First-principles data

yttrium copper sulfide Y5CuS4 [C2/m]
functional: HSE06
calculated electronic band gap: 0.00 eV

Os-Ga compound OsGa3 [P4_2/mnm], no spin
functional: r2SCAN
calculated Eg^dir: 1.10 eV

apatite-type La3Ba2Si3O12F
functional: an estimate of Ce³⁺'s light (r²SCAN+U ΔSCF and a learned potential's force constants, scaled to measurement)
estimated Ce³⁺ 5d→4f emission energy: 3.57 eV

Fe5Ir [Cmmm], (010) surface, slab: large
functional: r2SCAN
adsorption energy E_ads of F at the r2SCAN level: -1.485 eV

hafnium zirconium germanide HfZr2Ge2 [P4/mbm]
functional: r2SCAN
formation enthalpy: -0.86 eV per atom

hafnium tantalum nitride HfTaN3 [Pnma]
functional: r2SCAN
calculated electronic band gap: 0.20 eV

Mg3SrSiN4 [I4_1/a]
functional: TASK
calculated electronic band gap: 4.24 eV
experiment: optical gap = 3.9 eV (tetragonal, UCr4C4-type)

Ba-Pt-Sn compound BaPtSn [Pnma]
functional: r2SCAN
K0: 65 GPa

GaZn2PN4 [I-4], (123) facet
functional: r2SCAN
remark: may be polar
surface formation energy: 2.51 J/m^2

InAsTe3 [P2_1/m], (001) facet
functional: r²SCAN+rVV10
surface formation energy: 0.17 J/m^2

MnPS3 (manganese phosphorus trisulfide) [C2/m]
functional: r²SCAN+rVV10
average volume per atom: 20.4 Å^3/atom

NaLaSn [P63/mmc]
functional: r2SCAN
average volume per atom: 30.6 Å^3/atom

Mn-Al compound Mn5Al [Cmmm], neutral V_Mn
functional: r2SCAN
vacancy-induced change in total magnetic moment: 5.21 μB

Aurivillius-phase strontium bismuth tantalate [Cmc2_1]
functional: HSE06
formation enthalpy: -2.42 eV per atom

Mo3C2 [R-3c]
functional: r2SCAN
K0: 312 GPa

brookite titanium dioxide [Pbca]
functional: the study of doping limits (r²SCAN, against HSE06's band edges)
n-type doping limit below the CBM: -0.50 eV
p-type pinning energy relative to the VBM: 1.63 eV